At the PBE level, tetragonal Ca-Cd-Bi compound Ca4Cd3Bi (P4/mmm, No. 123) shows an average volume per atom of 29.2 A^3/atom.

According to r2SCAN+rVV10, monoclinic BiTaBr2F6 (C2, No. 5) has a net magnetic moment μ of 0.00 μ_B/atom.

According to r2SCAN, orthorhombic TlBi3O4Br2 (Amm2, No. 38) has an average volume per atom of 21.3 A^3/atom.

At the r2SCAN+rVV10 level, KSbSe2 (Cc) shows a ρ_calc of 3.97 g/cc, a decomposition energy (negative if stable) of 33 meV atom⁻¹ and a cohesive energy of 3.06 eV atom⁻¹.

At the PBEsol level, CuSe2 (Pnnm) shows an electron-phonon-coupling-weighted log-average phonon energy of 11.7 meV, a λL (clean limit) of 50 nm, a superconducting coherence length in the clean limit of 714 nm and a twice the first moment of the Eliashberg function α²F(ω) of 101 meV².

At the r2SCAN with the coupling to phonons level, hexagonal Tc2OsC (technetium osmium carbide) (P-6m2, No. 187) shows an electronic specific heat coefficient γ calculated with r2SCAN of 6.03 mJ/(mol K²).

At the r2SCAN+rVV10 level, rhombohedral RbGeI3 (R3m, No. 160) shows a formation energy of -0.86 eV atom⁻¹.

According to HSE06, tetragonal TlInSe2 has a computed Eg of 1.10 eV. In the lab, TlInSe2 (I4/mcm) shows a band gap of 1.2 eV (indirect).

At the r2SCAN+U, averaged at 300 K level, rhombohedral Tl2NiMnO6 (thallium nickel manganese oxide) (R-3, No. 148) shows a mean hole effective mass mh* of 1.38 m_e.

According to PBEsol, Reuss's bound at 300 K, rhombohedral Y-Zn compound Y2Zn17 (R-3m, No. 166) has a Reuss-averaged bulk modulus at 300 K (PBEsol) of 89.1 GPa.

At the r2SCAN level, monoclinic PbTaBrF6 (Cm, No. 8) shows an average volume per atom of 18.9 A^3/atom.

At the DD-r2SCANH with spin-orbit coupling level, trigonal BeAs2O6 (P-31m, No. 162) shows a computed Eg of 6.01 eV.

At the PBEsol level, hexagonal BaNi2Si (barium nickel silicide) (P6_3/mmc, No. 194) shows a net magnetic moment μ of 0.00 μ_B/atom.

At the r2SCAN+rVV10 level, trigonal Na2SrS2 (sodium strontium sulfide) (P-3m1, No. 164) shows an average volume per atom of 24.3 A^3/atom.

At the r2SCAN level, monoclinic Pb2GaNbO6 (lead gallium niobium oxide) (Cm, No. 8) shows a hole effective mass in the heaviest direction of 1.66 m_e, an energy separation between the highest and second-highest valence bands at the VBM k-point of 0.66 eV, a smallest splitting between the lowest and next conduction bands near the conduction band minimum of 0.30 eV, a minimum splitting between the top two valence bands near the VBM of 0.23 eV, an energy separation between the CBM and the opposite-spin conduction band edge of 0.00 eV and an abs(Ev↑ − Ev↓) of 0.00 eV.

According to r2SCAN, of the electrons alone, rhombohedral NaLaO2 (sodium lanthanum oxide) (R-3m, No. 166) has a RI of 1.896 and a birefringence magnitude of 0.235.

At the PBEsol, Reuss's bound at 300 K level, Al9Si (P4/m) shows a Reuss-averaged bulk modulus at 300 K (PBEsol) of 75.4 GPa.

According to r2SCAN, Ca2RuH4 (I4/mmm) has a ρ_calc of 3.47 g/cc, a decomposition energy (negative if stable) of 46 meV atom⁻¹, a cohesive energy of 3.39 eV atom⁻¹ and a DOS at EF of 0.02 per eV per atom.

At the r2SCAN level, tetragonal ordered PbZr0.5Ti0.5O3 (P4mm, No. 99) shows a net magnetic moment μ of 0.00 μ_B/atom.

According to r2SCAN+rVV10, La2SnS4 (Cc) (remark: without LO-TO splitting) has a highest-frequency Γ mode without LO–TO splitting of 281 cm⁻¹.

At the r2SCAN level, Li2PdAu (I4/mmm) shows an average volume per atom of 14.1 A^3/atom.

At the r2SCAN level, rhombohedral SrSn2P2 (strontium tin phosphide) (R-3m, No. 166) shows an average volume per atom of 26.2 A^3/atom.

According to a learned potential, on a structure that the potential relaxed and DFT didn't, triclinic SrS5O16 (P1, No. 1) has a MLIP-relaxed volume (no DFT relaxation) of 14.57 A^3/atom, a ΔEf with both energy and relaxation from an ML potential instead of DFT of -1.584 eV atom⁻¹ and an energy relative to competing phases from a machine-learning potential, on a geometry optimized with the potential but not with DFT of 31 meV atom⁻¹.

At the r2SCAN level, LuPaO4 (I41/amd) (no spin) shows an average volume per atom of 12.5 A^3/atom.

At the r2SCAN+rVV10 level, fluorite-type SrCl2 (Fm-3m) shows an average volume per atom of 28.0 A^3/atom. In the lab, SrCl2 (Fm-3m) shows a volume of 28.23 Å³/atom (diffraction).

At the r2SCAN+rVV10 level, tetragonal ordered Cs0.75K2.25OI (P4/mmm, No. 123) shows a formation energy of -1.42 eV atom⁻¹.

According to r2SCAN+rVV10, orthorhombic Tl2MoO4 (thallium molybdenum oxide) (Pna2_1, No. 33) has a formation energy of -1.67 eV atom⁻¹.

At the r2SCAN+rVV10 level, tetragonal Ca2Sb (calcium antimonide) (I4/mmm, No. 139) shows a ρ_calc of 3.58 g/cc, a decomposition energy (negative if stable) of -3 meV atom⁻¹ and a cohesive energy of 3.47 eV atom⁻¹. In the lab, Ca2Sb (I4mm) shows a density of 3.65 g/cm³ (single crystal).

At the r2SCAN+rVV10 level, CdP2 (Pna21) shows an average volume per atom of 23.1 A^3/atom. Experimentally, it has a volume of 23.07 Å³/atom (diffraction).

At the r2SCAN level, tetragonal Ta2CuH3 (tantalum copper hydride) (P4/nmm, No. 129) shows a wavenumber of the softest optical phonon of 63 cm⁻¹, a highest Γ-point phonon frequency without LO–TO splitting of 1416 cm⁻¹ and a H vibrational wavenumber (in phase with its own images) of 1270 cm⁻¹.

According to HSE06, orthorhombic TaVO5 (tantalum vanadium oxide) (Cmcm, No. 63) has a computed minimum direct band gap of 3.74 eV.

According to r2SCAN+rVV10, trigonal La2Br (lanthanum bromide) (P-3m1, No. 164) has a net magnetic moment μ of 0.25 μ_B/atom.